Simulation summary

Ag2CdGeTe4 [I-42m] was studied in MACE-MPA-0 (machine-learned potential), where its c44 equals 15.39 GPa, its Poisson's ratio (Hill) equals 0.353, its longitudinal sound velocity v_l (polycrystalline) equals 2.961 km s⁻¹, its S-wave velocity of the polycrystalline material equals 1.412 km s⁻¹ and its Debye temperature (elastic) equals 146.7 K.

Within r2SCAN+rVV10, SnAs4Se7 [P-3m1] is found to have a lowest ω_opt(Γ) (< 0 if imaginary) of -40.98 1/cm.

Within hybrid DFT (HSE06), tetragonal CaIr2BP [I4mm] is found to have a density of states within about 0.2 eV of the Fermi energy of 0.193 states/eV per atom.

tetragonal Cd2SSe [I-42d] was studied in DFT (r2SCAN), where its enthalpy of formation equals -0.79 eV/atom.

pyrite-type magnesium peroxide (ε_biax = -1% in the (001) plane) was studied in DFT (r2SCAN) (remark: without LO-TO splitting), where its highest Γ-point phonon frequency equals 917 1/cm.

monoclinic In3AlAs4 [Pm] was studied in DFT (r2SCAN), where its calculated VBM–CBM gap equals 0.61 eV.

Within hybrid DFT (HSE06), Heusler MnNi2Sb [Fm-3m] is found to have an enthalpy of formation of -0.33 eV/atom.

Within DFT (r2SCAN), Y3SbBi2 [P-3m1] (remark: without LO-TO splitting) is found to have a highest Γ-point phonon frequency of 177 1/cm.

Within DFT (r2SCAN), MgYAuGa [F-43m] (+2% uniaxial strain along [110]) is found to have a strain energy per atom of 2.299 meV atom⁻¹ and an axial stress under uniaxial loading (tensile positive) of 1.724 GPa.

ScCu4Cd [F-43m] (+2.4% biaxial strain in the (110) plane) was studied in DFT (r2SCAN), where its lowest ω_opt(Γ) (< 0 if imaginary) equals 105.7 1/cm.

tetragonal Pb4CGe3 [P-4m2] was studied in vdW-DF3-opt2, where its density of states within about 0.2 eV of the Fermi energy equals 0.258 states/eV per atom.

monoclinic BiAsS [C2/m] (under an applied pressure of 1 GPa) was studied in rVV10, where its lowest ω_opt(Γ) (< 0 if imaginary) equals -39.91 1/cm.

CH4 [I-43m] (at 1 GPa) was studied in DFT (LDA), where its calculated minimum direct band gap equals 7.632 eV.

Within DFT (r2SCAN), In3GaN4 [P3m1] (remark: without LO-TO splitting) is found to have a highest Γ-point phonon frequency of 670 1/cm.

rhombohedral In3GaNAs3 [R3m] was studied in MS1, where its calculated VBM–CBM gap equals 0.00 eV.

ZrCu2Ga [Fm-3m] (-2.25% uniaxial strain along [111]) was studied in SCAN+rVV10, where its density of states within about 0.2 eV of the Fermi energy equals 0.271 states/eV per atom, its avg. Fermi velocity v_F equals 8.110 10⁵ m/s, its strain energy per atom equals 3.347 meV atom⁻¹ and its axial stress under uniaxial loading (tensile positive) equals -4.637 GPa.

TiSi3C4 [Amm2] was studied in DFT (PBEsol), where its lowest ω_opt(Γ) (< 0 if imaginary) equals 184.7 1/cm, its one-third of the trace of the high-frequency dielectric tensor equals 10.38, its average κ_L at 300 K equals 123.1 W/m-K, its mean phonon thermal conductivity κ_ph at 300 K, excluding phonon-isotope scattering equals 136.5 W/m-K and its directionally averaged long-wavelength refractive index equals 3.222.

Within DFT (r2SCAN), orthorhombic Pb3ZnSe2Te2 [Amm2] (remark: doubtful) is found to have a harmonic mean of the directional hole effective masses of 0.901 m_e.

Within DFT (r2SCAN), rhombohedral BeZn4S2Se3 [R3m] is found to have an electron band mass of 0.17 m_e.

Within DFT (r2SCAN), Ni2Au [Fd-3m] is found to have a density of states within about 0.2 eV of the Fermi energy of 0.903 states/eV per atom, an intraband plasma frequency ω_p (isotropic average) of 5.478 eV and a ρ_0λ averaged over transport directions of 6.817 10⁻¹⁶ Ω m².

NbTiZnIn [P4mm] was studied in DFT (LDA), where its enthalpy of formation equals -0.16 eV/atom.

Within hybrid DFT (HSE06), orthorhombic IrGe2 [Pnnm] is found to have an enthalpy of formation of -0.32 eV/atom.

Within hybrid DFT (HSE06), LaAlO3 [Imma] is found to have a cell volume per atom of 10.8 Å³ per atom. When LaAlO3 (Pm-3m) is measured, the volume is 11.11 Å³/atom (diffraction).

Within DFT (PBEsol), orthorhombic Ga2Al3Sb3As2 [Imm2] is found to have an electron band mass of 0.07 m_e.

NbRhNi4 [F-43m] was studied in PBEsol+DMFT, where its maximum dynamically screened moment of a d shell in the paramagnetic state equals 0.147 Bohr magnetons, its maximum instantaneous local moment of a d shell equals 1.747 Bohr magnetons and its ratio of the quasiparticle effective mass to the band mass equals 1.546.

trigonal potassium hexahydridosilicate was studied in DFT (r2SCAN), where its cell parameter a equals 5.336 Å, its cell length c equals 4.472 Å, its density ρ equals 1.691 g cm⁻³ and its mean nearest-neighbor separation equals 1.848 Å.

Within DFT (PBEsol), cubic HfNiZn2 [F-43m] is found to have a lowest ω_opt(Γ) (< 0 if imaginary) of 143.4 1/cm.

orthorhombic MoPt2 [Immm] (uniaxial [100] strain of -1.5%, laterally clamped) was studied in MEAM (force field), where its strain energy per atom equals 4.846 meV atom⁻¹ and its axial stress under uniaxial loading (tensile positive) equals -7.013 GPa.

Within DFT (PBEsol), tetragonal Y4ZnGa3 [P4/mmm] is found to have a room-temperature resistivity of 29.8 μΩ·cm.

rhombohedral AlPbP [R3m] was studied in optB88-vdW, where its calculated VBM–CBM gap equals 0.00 eV.

α-arsenic tritelluride (ε_biax = +1% in the (001) plane) was studied in rVV10, where its strain energy per atom equals 1.028 meV atom⁻¹ and its mean in-plane normal stress in the tension-positive convention equals 0.533 GPa.

Within DFT (r2SCAN), Sr2N2H [C2/c] (remark: without LO-TO splitting) is found to have a highest Γ-point phonon frequency of 1256 1/cm.